Simulation summary

Within LDA (VWN), Co6WNb in No. 187 (ε_biax = +2.4% in the (0001) plane, all other strains zero) is found to have an average DOS within approximately ±0.2 eV of the Fermi level of 1.012 states/eV per atom.

Ni3Cu3Sn2 in R3m (at 20 GPa) was studied in rev-vdW-DF2, where its average DOS within approximately ±0.2 eV of the Fermi level equals 0.401 states/eV per atom.

Sr2CuCoO6 in P4/mmm was studied in PBE, where its average DOS within approximately ±0.2 eV of the Fermi level equals 0.624 states/eV per atom, its degree of spin polarisation around E_F equals -61.29 % and its largest local magnetic moment (spin contribution) equals 1.900 Bohr magnetons.

Within PBE, SnHfSe4 in No. 123 (P = 1 GPa) is found to have an average DOS within approximately ±0.2 eV of the Fermi level of 0.586 states/eV per atom.

Within r²SCAN, LaGe (lanthanum monogermanide) in No. 62 (same cell size and shape as LaSi) is found to have an average DOS within approximately ±0.2 eV of the Fermi level of 0.738 states/eV per atom.

Within PBE, Co3Rh3MoTi in No. 99 (biaxial ε_∥ = -0.8%, (001) plane) is found to have an average DOS within approximately ±0.2 eV of the Fermi level of 0.781 states/eV per atom.

Within PBE, VTiHf2Si4 in No. 25 is found to have an average DOS within approximately ±0.2 eV of the Fermi level of 0.646 states/eV per atom.

Within optB88-vdW, a nanosheet of SnZrSe4 (in-plane uniaxial ε = +0.5%, ⊥ shortest lattice translation) is found to have an average DOS within approximately ±0.2 eV of the Fermi level of 0.230 states/eV per atom, an E_strained − E_unstrained of 0.058 meV/atom and a uniaxial stress as force per unit width (positive for tension) of 0.221 N/m.

TlGaPAs in P3m1 was studied in r2SCAN+D3(BJ) (remark: doubtful), where its average DOS within approximately ±0.2 eV of the Fermi level equals 0.018 states/eV per atom.

Co3HfP2 in No. 191 was studied in PBEsol, where its average DOS within approximately ±0.2 eV of the Fermi level equals 0.884 states/eV per atom, its degree of spin polarisation around E_F equals 17.69 % and its largest local magnetic moment (spin contribution) equals 0.154 Bohr magnetons.

Within r²SCAN, TaGeC2 in No. 186 is found to have an average DOS within approximately ±0.2 eV of the Fermi level of 0.285 states/eV per atom.

Ni2MoW in No. 25 (biaxial ε_∥ = -0.8%, (100) plane) was studied in LAK, where its average DOS within approximately ±0.2 eV of the Fermi level equals 0.759 states/eV per atom, its E_strained − E_unstrained equals 1.815 meV/atom and its average in-plane stress (σ_xx + σ_yy)/2 (tensile > 0) equals -3.389 GPa.

Within LDA, CeB6 (cerium hexaboride) in No. 221 (under uniaxial strain of +1% in the [111] direction) (remark: doubtful) is found to have an average DOS within approximately ±0.2 eV of the Fermi level of 0.771 states/eV per atom and a degree of spin polarisation around E_F of 61.66 %.

NiSiAs in No. 216 was studied in LDA, where its average DOS within approximately ±0.2 eV of the Fermi level equals 0.575 states/eV per atom and its average band velocity magnitude at E_F equals 5.881 10⁵ m/s.

Within r²SCAN, NiVSi in No. 216 is found to have an average DOS within approximately ±0.2 eV of the Fermi level of 1.103 states/eV per atom, an average band velocity magnitude at E_F of 1.527 10⁵ m/s, a degree of spin polarisation around E_F of 96.05 % and a largest local magnetic moment (spin contribution) of 0.953 Bohr magnetons.

SbNbS4 in No. 187 was studied in r2SCAN+rVV10, where its average DOS within approximately ±0.2 eV of the Fermi level equals 0.700 states/eV per atom.

PrN2 in No. 225 (P = 6 GPa) was studied in PBEsol, where its average DOS within approximately ±0.2 eV of the Fermi level equals 1.257 states/eV per atom.

Within optB88-vdW, CrSi2-type tantalum digermanide (under uniaxial strain of +1.5% in the [0001] direction) is found to have an average DOS within approximately ±0.2 eV of the Fermi level of 0.392 states/eV per atom and a uniaxial stress σ (positive in tension) of 4.708 GPa.

Os2ZrMgC4 in No. 99 (biaxial ε_∥ = +2%, (110) plane) was studied in LAK, where its average DOS within approximately ±0.2 eV of the Fermi level equals 0.461 states/eV per atom.

A nanosheet of VWTe4 (same cell size and shape as WMoTe4) was studied in LDA, where its average DOS within approximately ±0.2 eV of the Fermi level equals 0.687 states/eV per atom.

Within PBEsol, MoBC in No. 187 is found to have an average DOS within approximately ±0.2 eV of the Fermi level of 0.489 states/eV per atom and an average band velocity magnitude at E_F of 5.605 10⁵ m/s.

CdSnSe2 in No. 123 was studied in PBEsol, where its average DOS within approximately ±0.2 eV of the Fermi level equals 0.202 states/eV per atom and its average band velocity magnitude at E_F equals 7.329 10⁵ m/s.

In2NSb in R3m (+1.5% uniaxial strain along [11-20]) was studied in PBE, where its average DOS within approximately ±0.2 eV of the Fermi level equals 0.312 states/eV per atom.

RuMo in No. 187 (biaxial ε_∥ = +1.6%, (0001) plane) was studied in PBEsol, where its average DOS within approximately ±0.2 eV of the Fermi level equals 1.002 states/eV per atom, its average band velocity magnitude at E_F equals 4.657 10⁵ m/s, its E_strained − E_unstrained equals 13.15 meV/atom and its average in-plane stress (σ_xx + σ_yy)/2 (tensile > 0) equals 8.691 GPa.

Hf4TiN5 in C2/m (+1.5% shear strain between [010] and [001]) was studied in PBE, where its average DOS within approximately ±0.2 eV of the Fermi level equals 0.368 states/eV per atom, its E_strained − E_unstrained equals 1.497 meV/atom and its σ_shear equals 2.829 GPa.

SnFe4Ti2C in No. 123 was studied in revTPSS (remark: doubtful), where its average DOS within approximately ±0.2 eV of the Fermi level equals 0.151 states/eV per atom.

Within rSCAN, Cu2Pt3 in P-3m1 is found to have an average DOS within approximately ±0.2 eV of the Fermi level of 1.169 states/eV per atom.

β-FeB in Pnma (+2.4% biaxial strain in the (001) plane, other dimensions held) was studied in PBE, where its average DOS within approximately ±0.2 eV of the Fermi level equals 0.839 states/eV per atom, its degree of spin polarisation around E_F equals -64.66 %, its largest local magnetic moment (spin contribution) equals 1.304 Bohr magnetons and its average in-plane stress (σ_xx + σ_yy)/2 (tensile > 0) equals 13.98 GPa. Experimentally, unstrained FeB (Pnma) has an ordered moment of 1.1 μB (for Fe, 4 K, magnetisation).

fluorite-type CoSi2 in Fm-3m (-2.25% biaxial strain in the (111) plane) was studied in AM05, where its average DOS within approximately ±0.2 eV of the Fermi level equals 0.330 states/eV per atom and its average band velocity magnitude at E_F equals 7.588 10⁵ m/s.

Within MS2, ZrHfN2 in No. 123 (ε_biax = +3% in the (001) plane, all other strains zero) is found to have an average DOS within approximately ±0.2 eV of the Fermi level of 0.319 states/eV per atom, an average band velocity magnitude at E_F of 10.04 10⁵ m/s, an E_strained − E_unstrained of 41.37 meV/atom and an average in-plane stress (σ_xx + σ_yy)/2 (tensile > 0) of 17.88 GPa.

Within PW91, SnTaS2 in No. 194 is found to have an average DOS within approximately ±0.2 eV of the Fermi level of 0.337 states/eV per atom.

Within WC, HfNbCN in P4/mmm is found to have an average DOS within approximately ±0.2 eV of the Fermi level of 0.361 states/eV per atom and an average band velocity magnitude at E_F of 7.782 10⁵ m/s.